First-principles data

* C$_{10}$H$_{8}$Br$_{2}$Cl$_{2}$N$_{2}$Pd in P$\bar{1}$, under 2 GPa pressure: HSE06+D3(BJ) theoretical smallest valence-to-conduction band gap at the same k-point 3.892 eV
* LaPS in Pnma, -1.5% [100] uniaxial strain: PBEsol theoretical smallest valence-to-conduction band gap at the same k-point 0.697 eV
* antifluorite Mg2Ge in Fm-3m, +2% uniaxial strain along [001]: MN12-SX theoretical smallest valence-to-conduction band gap at the same k-point 1.056 eV, median optical excitation energy 2.671 eV [lab value: unstrained Mg2Ge (antifluorite, Fm-3m): smallest direct gap = 1.64 eV (E0 transition at k = 0, tentative assignment, electroreflectance)]
* C$_{16}$H$_{30}$Si$_{2}$ in P$\bar{1}$, under 1 GPa pressure: non-SCC DFTB+LJ (tight binding) theoretical smallest valence-to-conduction band gap at the same k-point 4.166 eV
* YNaKCsCl$_{6}$ in F$\bar{4}$3m, in the unit cell of CsRbNaYCl$_{6}$: LDA theoretical smallest valence-to-conduction band gap at the same k-point 4.910 eV
* cyclododecasulfur (S), +2.4% biaxial strain parallel to (010): HSE12 theoretical smallest valence-to-conduction band gap at the same k-point 3.738 eV
* paratellurite (TeO$_{2}$): DD-RSH-CAM theoretical smallest valence-to-conduction band gap at the same k-point 4.840 eV, median optical excitation energy 8.149 eV [lab value: smallest direct gap = 3.79 eV (alpha-TeO2 (paratellurite), powder, diffuse reflectance spectroscopy)]
* Sn$_{2}$SrRb$_{2}$S$_{4}$ in C2/m, +2% biaxial strain parallel to (001): HSE06 theoretical smallest valence-to-conduction band gap at the same k-point 1.521 eV, elastic strain energy 3.143 meV/atom, average in-plane stress (tensile positive) 0.816 GPa